Computed values

crystal	symmetry	system	theory	remark	result	expt.
SiGe	C2/c	(100) surface, 9.6 Å film, hydrogen-capped	AM05	-	theoretical Eg (direct) 1.141 eV	-
ordered CdSe0.5Te0.5	R3m, no. 160	(11-20) face, 4.5 Å slab	optB88-vdW	-	electron affinity (EA) 3.6 eV	-
Li2BaTa2O7	I4/mmm	neutral Ta vacancy, 24-atom cell	DFT (PBEsol)	-	total spin moment ms of the cell 4.999 μ_B; maximum site-projected spin moment 0.923 μ_B	-
ordered Ge0.5Si0.5O2	Cmmm, no. 65	(010) face, 12.3 Å slab	DFT (PBEsol)	-	electron affinity (EA) 5.6 eV	-
ordered TiAl0.5Ga0.5O3	R3, no. 146	-	SevenNet-0 (machine-learned potential)	-	shear modulus (VRH average) 55.34 GPa; polycrystalline Young's modulus (Hill) 150.4 GPa; highest Γ-point phonon frequency of the simulation cell 556.3 cm-1; mixing energy relative to TiAlO3 and TiGaO3 in the R3c structure 2.434 meV per atom	-
K2TlBi3S6	C2/m	-	MACE-MPA-0 (machine-learned potential)	-	shear modulus (VRH average) 20.13 GPa; polycrystalline Young's modulus (Hill) 51.10 GPa; highest Γ-point phonon frequency of the simulation cell 231.3 cm-1; mixing energy relative to TlBiS2 and KBiS2 in the R-3m structure -4.415 meV per atom; VRH Poisson's ratio 0.269; aggregate compressional wave velocity VP 3.421 km s⁻¹	-
Mo	Im-3m, no. 229	(001) face, 7.8 Å slab	DFT (r2SCAN)	-	average nearest-neighbor distance 2.652 Å; distance between the top and bottom atomic planes of the slab 5.998 Å; minimum interatomic distance 2.628 Å	-
intermetallic Al3Zn	Pm-3m, no. 221	-	DFT (PBE)	-	volume 16 Å³ per atom	-
Li2SrNb2O7	Cmcm	-	DFT (PBEsol)	-	a-axis length 17.96 Å; unit-cell edge length b 5.584 Å; lattice parameter c 5.571 Å; calculated density 4.747 g/cc; average nearest-neighbor distance 2.001 Å; mean bond length at the Sr site for 12-fold coordination 2.757 Å	a = 18.007, b = 5.598, c = 5.592 Å (diffraction, on the paper's own axes)
C40 TaSi2	P6222	-	DFT (PBEsol)	-	density of states within about 0.2 eV of the Fermi energy 0.339 states/eV per atom	-
MgZn2Si3N6	P31m, no. 157	-	HSE06+D3(BJ)	doubtful: it includes the strain energy of another functional's geometry	mixing energy relative to ZnSiN2 and MgSiN2 in the P3m1 structure -7.664 meV per atom	-
ordered Sn0.25Si0.25Ge0.5	P-4m2, no. 115	-	SCAN	-	theoretical widest band gap in the vicinity of the Fermi level 0.314 eV; theoretical energy gap between occupied and unoccupied states 0.314 eV	-
Sn2SSe3	P3m1	neutral Se vacancy (site 2 of 3), 24-atom cell, from the pure elements	PET-OMat-S+D3(BJ) (machine-learned potential)	-	ΔEf 1.4 eV	-
NiTeSe	P3m1, no. 156	(11-20) face, 7.5 Å slab	DFT (r2SCAN)	-	surface energy γ 0.6 J/m2	-
defect chalcopyrite CdAl2S4	-	-	DFT (PBEsol)	-	a-axis length 5.519 Å; lattice parameter c 10.14 Å	a = 5.54, c = 10.076 Å (295 K, synchrotron powder XRD)
AlGaMgS4	R3m	sheet, 1 layer	SevenNet-l3i5+D3(BJ) (machine-learned potential)	-	formation enthalpy -1.0 eV/atom	-
LuCuNI	P3m1, no. 156	(11-20) face, 3.7 Å slab	HSEsol	-	ionization potential (IP) 5.0 eV	-
Ge2Sc2Se5	P-3m1	sheet, 2 layers	hybrid DFT (HSE06)	-	theoretical electronic band gap 1.2 eV	-
manganese rhenium sulfide (MnReS4)	P-1, no. 2	two-dimensional crystal, 2-layer-thick film	PBE+D3(BJ)	doubtful	energy of cleavage 0.5 J/m2	-
Cd2SSe	R-3m	(11-20) surface, 7.9 Å film	DFT (PBE)	-	surface energy γ 0.4 J/m2	-
yttrium aluminum nitride (YAl3N4)	C2/m, no. 12	(100) face, 19.8 Å slab	DFT (PBEsol)	-	electron affinity (EA) 2.6 eV	-
Zn2SnGeO6	R3	Au substituting for Zn (3-fold site), 1 in 8	PBE+D3	-	total spin moment ms of the cell 1 μ_B; maximum site-projected spin moment 0.486 μ_B	-
Li	P-3m1, no. 164	-	DFT (PBEsol)	-	a-axis length 3.069 Å; lattice parameter c 4.998 Å	-
ordered Ga0.5Al0.5P	R3m, no. 160	-	DFT (PBE)	-	volume 21 Å³ per atom	-